1. TiAlAc$_2$O$_6$ (space group C2/m, #12): r²SCAN+U net magnetic moment 0.10 μB/atom
2. vacancy-ordered double perovskite PtCs$_2$I$_6$: HSE06 hybrid DFT calculated least direct gap 1.12 eV; vs measured: band gap 1.3 eV (powder, experimental gap)
3. AlPO$_4$ (space group P$\bar{3}$, #147): r2SCAN meta-GGA net magnetic moment 0.00 μB/atom
4. Bi$_2$YLu (space group R$\bar{3}$m, #166): r2SCAN meta-GGA volume 30.7 Å³/atom
5. IrLa$_2$Br$_2$ (space group P$\bar{3}$m1, #164): r²SCAN+rVV10 net magnetic moment 0.00 μB/atom
6. NiY$_6$I$_{10}$ (space group P$\bar{1}$, #2): HSE06 hybrid DFT calculated least direct gap 0.98 eV
7. cubic AlLiK$_2$F$_6$: r²SCAN0 calculated band gap 11.76 eV
8. Mn$_{12}$MgLu$_{10}$C$_{18}$ (space group I$\bar{4}$3m, #217), double counting: fixed, kelvin: 600: PBEsol+DMFT at 600 K with a fixed double counting magnetic ions' share of the states at the poorer edge of the gap by DMFT, taken as 0 if there is no gap or a wide band sets it 0.0 %, mean lasting moment of the Mn atoms by DMFT 0.3 μB
9. ZnLi$_2$B$_2$O$_5$ (space group P2$_1$, #4): r2SCAN meta-GGA density 3.77 g/cm³, energy above competing phases 30 meV/atom, cohesive energy 5.47 eV/atom
10. FeNiK$_2$O$_4$ (space group I$\bar{4}$, #82): r2SCAN meta-GGA volume 15.2 Å³/atom
11. Sc2As (space group I4/mmm): GGA-PBE formation energy -0.95 eV/atom
12. Li4Rh2Cd3Sn (space group R3m): r²SCAN+rVV10 density 6.97 g/cm³, energy above competing phases 78 meV/atom, cohesive energy 2.86 eV/atom, states at Fermi level 0.29 per eV per atom
13. MgSiO2(OH)2 (space group P21/c): DD-r²SCANH excess of the least direct gap over the band gap by DD-r2SCANH 0.00 eV
14. LiBi2FeS5 (space group P2/m): r2SCAN meta-GGA formation energy -0.62 eV/atom
15. Ac$_2$O$_2$S (space group P$\bar{3}$m1, #164): r2SCAN meta-GGA formation energy -3.41 eV/atom
16. MgCuAs (space group Pmmm): r2SCAN meta-GGA volume 17.5 Å³/atom; vs measured: MgCuAs (P4/nmm): volume 16.31 Å³/atom (diffraction)
17. Al$_2$BiYO$_6$ (space group Pmc2$_1$, #26): r2SCAN meta-GGA density 7.08 g/cm³, energy above competing phases 50 meV/atom, cohesive energy 6.00 eV/atom
18. NiCaGeH (space group P4/nmm, #129): GGA-PBE density 4.63 g/cm³, energy above competing phases 27 meV/atom, cohesive energy 3.69 eV/atom, states at Fermi level 0.35 per eV per atom
19. SnTh$_2$N$_2$Br (space group P4/nmm, #129), non-spin-polarized: r2SCAN meta-GGA formation energy -1.80 eV/atom
20. BaNaCsO$_2$ (space group P$\bar{3}$m1, #164): rev-vdW-DF2 exfoliation energy 10.4 meV/Å²
21. ReVCl$_6$ (space group P31m, #157): r²SCAN+U+rVV10 calculated least direct gap 1.12 eV
22. Nd4Ge2SeS (space group I-4m2): r²SCAN+rVV10 density 6.50 g/cm³, energy above competing phases 0 meV/atom, states at Fermi level 0.17 per eV per atom
23. Ca2ScAlO5 (space group Ima2): r2SCAN meta-GGA net magnetic moment 0.00 μB/atom
24. AuCuRb$_2$Br$_6$ (space group C2/m, #12): HSEsol volume 31.6 Å³/atom
25. MnTiLiH$_6$ (space group P6$_3$mc, #186), non-spin-polarized: r2SCAN meta-GGA density 3.40 g/cm³, cohesive energy 2.88 eV/atom
26. PdCs$_3$H$_3$ (space group P4/mmm, #123): r2SCAN meta-GGA volume 28.9 Å³/atom
27. NaLi3F4 (space group R-3m): r2SCAN meta-GGA volume 8.9 Å³/atom
28. BiSe (space group Pnnm, #58): r²SCAN+rVV10 net magnetic moment 0.00 μB/atom
29. PbMg$_2$P$_2$ (space group P$\bar{3}$m1, #164): HSE06 hybrid DFT calculated least direct gap 1.20 eV
30. Fe$_2$Sr$_3$O$_5$Br$_2$ (space group I4/mmm, #139), double counting: following, kelvin: 600: PBEsol+DMFT at 600 K, paramagnetic gap of the paramagnet by DMFT 2.6 eV, paramagnet's largest lasting local moment along one axis by DMFT 4.6 μB, largest instantaneous local moment along one axis by DMFT 4.67 μB
31. ZnTlP (space group P213): r2SCAN meta-GGA net magnetic moment 0.00 μB/atom
32. Mn$_2$Na$_3$O$_5$ (space group C2/m, #12): r²SCAN+U largest atomic moment 3.34 μB, magnetisation 0.00 T, lead of parallel spins over the best other order -17 meV per magnetic atom